Simulation summary

We ran r2SCAN on Ho3Au5Sb4 in P-43m and found that its atomic volume is 25 Å³/atom.
When YScCl6 in R3 is calculated with r2SCAN+rVV10, the atomic volume is 28 Å³/atom.
We ran r2SCAN on MnCrSbO6 in P-421m and found that its atomic volume is 10 Å³/atom.
We ran rev-vdW-DF2 on Tl2PbTe2 in R-3m and found that its atomic volume is 36 Å³/atom.
When ilmenite-type magnesium metastannate is calculated with r2SCANh, the atomic volume is 11 Å³/atom.
We ran r2SCAN+rVV10 on orthorhombic perovskite ScVO3 and found that its atomic volume is 10 Å³/atom.
We ran r2SCAN+rVV10 on InVCl3 in P63/mmc and found that its atomic volume is 24 Å³/atom.
When LiLaCdAs2 in P3m1 is calculated with r2SCAN, the atomic volume is 24 Å³/atom.
We ran r2SCAN on La4Cd2As5 in P-3m1 and found that its atomic volume is 28 Å³/atom.
We ran HSE06 on beryllium carbonate in Cc and found that its atomic volume is 9 Å³/atom.
When thiospinel CuIr2S4 is calculated with r2SCAN, the atomic volume is 17 Å³/atom. In the lab, it shows a volume of 17.05 Å³/atom (295 K, diffraction).
We ran r2SCAN on CeCoAl in C2/m and found that its atomic volume is 18 Å³/atom.
When 9R-barium manganite is calculated with r2SCAN+rVV10, the atomic volume is 13 Å³/atom. In experiments on it, the volume is 12.93 Å³/atom (diffraction).
We ran r2SCAN on NaSH in P21/m and found that its atomic volume is 17 Å³/atom.
We ran r2SCAN on NaTaWO6 in Ima2 and found that its atomic volume is 15 Å³/atom.
We ran r2SCAN on ReF6 in I4/m and found that its atomic volume is 17 Å³/atom.